## Sc2GaN3 (P-3m1)
PW91+SOC results
calculated VBM–CBM gap: 0.8 eV

## CsK3Cl4 (R-3m), -0.8% uniaxial strain along [11-20]
GGA-PBE results
calculated VBM–CBM gap: 4.9 eV

## Ba2SrTi3O9 (Cmmm), at 20 GPa
GGA-PBE results
CBM effective mass: 0.52 m_0

## HfSnSi2O8 (I-4m2), -1% biaxial strain in the (110) plane
SevenNet-l3i5 (machine-learned potential) results
strain energy Es: 2.104 meV atom⁻¹
mean in-plane stress (negative in compression): -3.083 GPa

## β-Ag2Se, -0.75% biaxial strain in the (001) plane
r2SCAN meta-GGA results
longest Ag–X distance (X = first-shell neighbor): 3.603 Å
εzz (z normal to the (001) plane): 1.339 %

## HfTiSnSiO8 (I-4m2), at 8 GPa
r2SCAN meta-GGA results
calculated VBM–CBM gap: 3.2 eV

## BaPbRu2O6 (I-42m)
MACE-MPA-0 (machine-learned potential) results
volume: 13 Å^3/atom

## InSc5N6 (P-6m2)
GGA-PBEsol results
calculated VBM–CBM gap: 1.0 eV

## ZnTlGe (P63mc)
PET-MAD-S 1.6 (machine-learned potential) results
bulk elastic modulus: 43 GPa

## sphalerite (ZnS)
GGA-PBEsol results
volume: 19 Å^3/atom
observed: volume 19.84 Å³/atom (diffraction)

## BaSc2ZrS4 (C2/m)
GGA-PBE results
smallest first-neighbour distance of zirconium: 2.664 Å
longest Zr–X distance (X = first-shell neighbor): 2.726 Å

## NdGeSi (Imma), -3% biaxial strain in the (001) plane
r2SCAN meta-GGA results
calculated VBM–CBM gap: 0.0 eV

## Mg4ZnCdO6 (Pm), +1% biaxial strain in the (001) plane, other dimensions held
MACE-MPA-0 (machine-learned potential) results
strain energy Es: 2.267 meV atom⁻¹
mean in-plane stress (negative in compression): 3.400 GPa

## Ni (I4/mmm)
GGA-PBEsol results
remark: doubtful
D(E) averaged from about 0.4 eV below to about 0.4 eV above EF: 2.127 states/eV per atom

## Ru3Cu (Pmm2)
GGA-PBEsol results
D(E) averaged from about 0.2 eV below to about 0.2 eV above EF: 1.195 states/eV per atom
Fermi-surface average of vF: 2.877 10⁵ m/s
G_Hill: 120.4 GPa
E_VRH: 318.0 GPa
isotropic Poisson ratio (VRH): 0.321
longitudinal sound velocity vl (polycrystalline): 6.234 km/s

## MnCoFe2 (C2/m), +3.38% shear strain between [100] and [010]
r2SCAN meta-GGA results
D(E) averaged from about 0.2 eV below to about 0.2 eV above EF: 0.914 states/eV per atom
Fermi-surface average of vF: 2.689 10⁵ m/s
spin polarisation in the vicinity of the Fermi level: -37.29 %
largest local spin magnetic moment μ_spin: 3.034 μ_B

## 1T-TiSe2 (P-3m1)
PBE+D3(BJ) results
unit-cell parameter a: 3.482 Å
cell length c: 5.867 Å
density: 5.549 g/cm3
average nearest-neighbor distance: 2.540 Å
observed: a = 3.53 Å (hexagonal), density 5.26 g/cm³ (hexagonal)

## La2FeCoSi2 (P-4m2)
GGA-PBE results
volume: 20 Å^3/atom

## CdZnS2 (R3m)
Stillinger-Weber (force field) results
volume: 22 Å^3/atom

## NiRu2 (P-3m1)
r2SCAN meta-GGA results
enthalpy of formation: 0.2 eV per atom

## TiPdSi2 (P21/m), at 9 GPa
r2SCAN meta-GGA results
D(E) averaged from about 0.2 eV below to about 0.2 eV above EF: 0.281 states/eV per atom

## RuCoNiSi6 (I4mm), at 4.5 GPa
PET-MAD-S 1.6 (machine-learned potential) results
volume: 13 Å^3/atom

## InGaN2 (Cm), +1.8% shear strain between [100] and [010]
PBE+D3(BJ) results
CBM effective mass: 0.06 m_0

## CeAgSn (P63mc)
PBE+D3 results
remark: doubtful: it includes the strain energy of another functional's geometry
enthalpy of formation: -0.5 eV per atom

## Mo2S3Se (P-3m1), P-3m1 order with 20% unlike pairs
DFT-LDA results
remark: doubtful: it includes the strain energy of another functional's geometry
enthalpy of formation: -1.1 eV per atom

## Sn2SiGeO8 (Pmmm)
GGA-PBEsol results
longest Si–X distance (X = first-shell neighbor): 1.920 Å

## Rb2Ni3S4 (Fmmm), -2.25% uniaxial strain along [010], other dimensions held
GGA-PBEsol results
min. optical phonon freq. at Γ (imag. as negative): 73.57 1/cm

## 27R-SiC, +3% biaxial strain in the (0001) plane, other dimensions held
GFN1-xTB (tight binding) results
calculated direct gap Eg,dir: 3.055 eV
observed: unstrained SiC (3C, F-43m): smallest direct gap 6.0 eV (298 K)

## ZnGeTi2O6 (R3)
mBJ results
direction-averaged hole mass mh (harmonic mean): 2.781 m_0

## FeNiO3 (R-3)
PBE+rVV10L results
magnetic moment: 0.0 μB/atom

## W2MoSi6 (C222), -1% uniaxial strain along [001]
MACE-MPA-0 (machine-learned potential) results
min. optical phonon freq. at Γ (imag. as negative): 127.0 1/cm

## In3GaO6 (R32), +0.75% biaxial strain in the (10-10) plane
GGA-PBEsol results
CBM effective mass: 0.16 m_0